Simulation summary

LiFeS<sub>2</sub> (C2/m)
functional: PW91
max. atomic spin moment m<sub>s</sub>: 0.877 μ_B

Mn3Fe4CdO12 (C2/m)
functional: PBE+U
max. atomic spin moment m<sub>s</sub>: 4.220 μ_B

hexagonal gadolinium sesquioxide (P-3m1), +2% biaxial strain parallel to (0001)
functional: WC+U
max. atomic spin moment m<sub>s</sub>: 6.996 μ_B

NiCO3 (R-3c)
functional: DFT (PBEsol)
max. atomic spin moment m<sub>s</sub>: 1.509 μ_B
experiment: ordered moment = 1.9 μB (for Ni, at 4.5 K, by neutron diffraction, on a powder)

MgLaCrO4 (P4/nmm)
functional: PBE+U
max. atomic spin moment m<sub>s</sub>: 2.880 μ_B

copper chromium disulfide (CuCrS<sub>2</sub>) (R3m), +2% biaxial strain parallel to (0001)
functional: hybrid DFT (HSE06)
max. atomic spin moment m<sub>s</sub>: 3.082 μ_B
experiment: unstrained CuCrS2 (R3m): ordered moment = 2.37 μB (for Cr, by neutron diffraction)

2H-barium manganese trioxide (P6<sub>3</sub>/mmc)
functional: LDA+U
max. atomic spin moment m<sub>s</sub>: 2.969 μ_B
experiment: ordered moment = 1.31 μB (for Mn, 1.7 K, neutron powder diffraction)

Na2La2V3O10 (I4/mmm)
functional: DFT (r2SCAN)
max. atomic spin moment m<sub>s</sub>: 0.990 μ_B

Sr13Co2Al12 (C2/m)
functional: DFT (PBE)
max. atomic spin moment m<sub>s</sub>: 1.150 μ_B

CaNb<sub>5</sub>VO<sub>16</sub> (Amm2)
functional: DFT (r2SCAN)
max. atomic spin moment m<sub>s</sub>: 0.000 μ_B

pyrochlore In<sub>2</sub>Mn<sub>2</sub>O<sub>7</sub>, moments aligned ferromagnetically
functional: PBE+U
max. atomic spin moment m<sub>s</sub>: 2.782 μ_B

La2Mn2O3Se2 (I4/mmm), -3% uniaxial strain along [100]
functional: DFT-LDA
max. atomic spin moment m<sub>s</sub>: 4.458 μ_B
experiment: unstrained La2Mn2O3Se2 (tetragonal layered, I4/mmm): ordered moment = 4.5 μB (for Mn, neutron powder diffraction)